## Ga2TeS in R-3m
PET-OMat-S (machine-learned potential) results
atomic volume: 22.3 Å³ per atom

## rhombohedral ordered In0.5Ga0.25Al0.25P in #160, at 2 GPa
GFN1-xTB (tight binding) results
atomic volume: 23.3 Å³ per atom

## B19 MoIr
PET-OMAD-S (machine-learned potential) results
atomic volume: 14.5 Å³ per atom
experiment: volume = 14.64 Å³/atom (diffraction)

## alpha-quartz silica in #154, at 1.5 GPa
non-SCC DFTB (tight binding) results
atomic volume: 11.7 Å³ per atom
experiment: SiO2 (P3221) at ambient pressure: volume = 12.57 Å³/atom (diffraction)

## rock-salt zirconium nitride in #225
CHGNet 0.3.0 (machine-learned potential) results
atomic volume: 12.3 Å³ per atom
experiment: volume = 11.99 Å³/atom (diffraction)

## rhombohedral ordered Ta0.6Nb0.4C in #166, -1% uniaxial strain along [11-20]
PBEsol results
atomic volume: 10.9 Å³ per atom

## trigonal Bi5PSe3Te3 in #156
rVV10 results
atomic volume: 31.8 Å³ per atom

## tetragonal MnFePd6 in #123
PBE results
atomic volume: 14.9 Å³ per atom

## hexagonal ordered W0.75Mo0.25S2 in #187
GFN1-xTB (tight binding) results
atomic volume: 17.1 Å³ per atom

## monoclinic CoRu3GeSi3 in #6
PET-OMat-S (machine-learned potential) results
atomic volume: 13.6 Å³ per atom

## trigonal WSSe in #164, +3% biaxial strain in the (0001) plane
PET-OMat-S+D3(BJ) (machine-learned potential) results
atomic volume: 19.6 Å³ per atom

## tetragonal ordered Hf0.6Ti0.4N in #139
PBEsol results
atomic volume: 10.7 Å³ per atom

## monoclinic ordered Si1.5Ge1.5N4 in #6, -2.4% biaxial strain in the (001) plane
PET-OMat-S (machine-learned potential) results
atomic volume: 11.3 Å³ per atom

## Ni3Sn4 in C2/m, at 6 GPa
LDA results
atomic volume: 16.2 Å³ per atom
experiment: Ni3Sn4 (C2/m) at ambient pressure: volume = 17.86 Å³/atom (diffraction)

## BaCaHf2O6 in P4mm, P4mm order with 33% unlike pairs
MACE-MPA-0 (machine-learned potential) results
atomic volume: 14.4 Å³ per atom

## monoclinic ZrSi2CGe2 in #8
PBE results
atomic volume: 18.3 Å³ per atom